When TaTiSiGe (Pmmn, orthorhombic) is calculated with DFT (PBE), the formation energy per atom is -0.3 eV per atom. We ran DFT (PBEsol) on a palladium dopant on a platinum site in L10 ZnPt (with 25% palladium) and found that its density of electronic states g(E) within roughly 0.4 eV on either side of the Fermi level is 0.203 states/eV per atom. When the (1 1 0) surface plane of BiNa (P4/mmm, tetragonal) (7.2 Å slab) is calculated with DFT (PBEsol), the density of electronic states g(E) within roughly 0.2 eV on either side of the Fermi level is 0.897 states/eV per atom. When a sheet of SnHfS4 (C2/m, monoclinic) (layer count 1) is calculated with DFT (PBEsol), the ionization energy is 6.5 eV. When CaSrGe (Pnma, orthorhombic) is calculated with RPBE+D3 (remark: doubtful: it includes the strain energy of another functional's geometry), the formation energy per atom is -0.6 eV per atom. When HfSn2GeO8 (Pmmm) is calculated with MACE-MPA-0 (machine-learned potential), the V/N is 12 Å^3/atom. When a bromine dopant on a tellurium site in Pt2S2SeTe (Pm, monoclinic) (1 in every 4 substituted) is calculated with optB88-vdW (remark: doubtful: it includes the strain energy of another functional's geometry), the energy of substitution is -0.2 eV. When FeCo2 (P-3m1) is calculated with DFT (PBEsol), the formation energy per atom is 0.1 eV per atom. When the (100) surface of HfZrN2 (Pmmn) (4.7 Å film) is calculated with DFT (PBEsol), the surface energy per unit area is 2.8 J m⁻². When a chlorine dopant on a sulfur site (site 1 of 4) in GaIn3S4 (P3m1, trigonal) (with 6.25% chlorine) is calculated with PBE+D3(BJ), the lattice parameter a is 3.802 Å, the c lattice constant is 16.10 Å, the mean distance between the dopant and its 3 nearest neighbours is 2.718 Å and the ΔV/V (per-atom volumes) is 0.445 %. When GaIn7Se8 (Pm, monoclinic) is calculated with PET-MAD-S 1.6+D3(BJ) (machine-learned potential), the formation energy per atom is -0.7 eV per atom. We ran PET-OMat-S+D3(BJ) (machine-learned potential) on W2Se3Te (Pmc2_1, orthorhombic) and found that its V/N is 21 Å^3/atom. We ran DFT (PBE) on the (1 0 0) surface plane of NiIrSi2 (Pmn2_1, orthorhombic) (3.5 Å slab) and found that its work function is 4.5 eV. When W (Im-3m, cubic) is calculated with DFT-LDA, the V/N is 15 Å^3/atom. In experiments on it, the volume is 15.85 Å³/atom (diffraction). When the (0 0 1) surface plane of Zr2N (P4_2/mnm, tetragonal) (8.2 Å slab) is calculated with DFT (PBE), the density of electronic states g(E) within roughly 0.2 eV on either side of the Fermi level is 0.844 states/eV per atom. When a sheet of beta-InSe (P63/mmc) (3 layers) is calculated with optB86b-vdW, the ionization energy is 5.7 eV. We ran DFT (PBEsol) on the (1 0 0) surface plane of orthorhombic ScLaO3 (Pnma, orthorhombic) (11.5 Å slab) and found that its mean nearest-neighbour distance is 2.114 Å, its extent of the slab's atomic coordinates along the surface normal is 10.38 Å and its minimum interatomic distance is 1.985 Å. We ran DFT (r2SCAN) on a lead dopant on a platinum site in NiPtSi2 (P4mm, tetragonal) (with 12.5% lead) and found that its lattice parameter a is 3.333 Å, its c lattice constant is 4.904 Å, its mean distance between the dopant and its 10 nearest neighbours is 2.801 Å and its ΔV/V (per-atom volumes) is 4.242 %. We ran DFT (PBE) on the (1 1 0) surface plane of B2 CuPd (10.5 Å slab) (remark: doubtful) and found that its density of electronic states g(E) within roughly 0.2 eV on either side of the Fermi level is 0.659 states/eV per atom. When a neutral K vacancy in K2GeF6 (P-3) (27-atom cell) is calculated with HSE03, the calculated largest eigenvalue gap in the neighborhood of the Fermi level is 8.095 eV, the calculated E_LUMO − E_HOMO is 0.000 eV, the cell spin magnetic moment is 1 Bohr magnetons and the largest on-site spin moment is 0.101 Bohr magnetons. When PtLiNaH4 (I-4m2, tetragonal) is calculated with PW91 (remark: doubtful), the directionally averaged hole effective mass (harmonic mean) is 1.904 m₀. When a neutral barium vacancy in fluorite-type BaF2 (24-atom simulation cell) is calculated with DFT (PBEsol), the calculated largest eigenvalue gap in the neighborhood of the Fermi level is 6.860 eV and the calculated E_LUMO − E_HOMO is 0.000 eV. As measured, undoped BaF2 (Fm-3m) has a band gap of 10.6 eV (probably a direct gap, at 298 K, by two-photon absorption). When the (11-20) surface plane of HfCaO2F2 (R3m, rhombohedral) (5.6 Å slab) is calculated with DFT (PBE), the ionization energy is 7.2 eV. When the (11-20) surface plane of GaInAs2 (P3m1, trigonal) (6.3 Å slab) is calculated with DFT (PBE), the surface energy per unit area is 0.4 J m⁻². When a neutral chlorine interstitial in Mg3ICl5 (P31m, trigonal) (27-atom simulation cell) is calculated with DFT-LDA, the calculated largest eigenvalue gap in the neighborhood of the Fermi level is 3.300 eV and the calculated E_LUMO − E_HOMO is 0.528 eV. When the (001) surface of CdSb (Pbca) (8.5 Å film) is calculated with DFT (PBEsol), the surface energy per unit area is 0.3 J m⁻². When a neutral silicon-on-tin antisite defect in SnMg2SiN4 (I-4, tetragonal) (32-atom supercell, elemental reference states) is calculated with DFT (PBE) (remark: doubtful: it includes the strain energy of another functional's geometry), the formation enthalpy is -3.5 eV. When the (11-20) surface of GeSnC2 (R3m) (5.1 Å film) is calculated with DFT (PBE), the mean nearest-neighbour distance is 1.747 Å, the extent of the slab's atomic coordinates along the surface normal is 4.345 Å and the minimum interatomic distance is 1.318 Å. We ran DFT (PBEsol) on the (110) surface of L10 CuNi (P4/mmm) (5.2 Å film) and found that its calculated E_gap is 0.0 eV. When Sc3HfN4 (Pm-3m, cubic) is calculated with PET-MAD-S 1.6 (machine-learned potential), the V/N is 11 Å^3/atom. When GaAlIn2P4 (Cm, monoclinic) is calculated with DFT (PBE), the polycrystalline shear modulus in the Voigt-Reuss-Hill approximation is 38.91 GPa, the Young's modulus E in the Hill approximation is 98.22 GPa, the enthalpy of mixing ΔH_mix from the Cm end members InGaP2 and InAlP2 is 0.733 meV atom⁻¹, the Poisson's ratio (Hill) is 0.262, the Vickers hardness HV from an empirical formula is 5.875 GPa and the longitudinal sound velocity vl (polycrystalline) is 5.507 km s⁻¹. We ran DFT (PBE) on SnGeSb2TeSe4 (Cm, monoclinic) and found that its V/N is 30 Å^3/atom.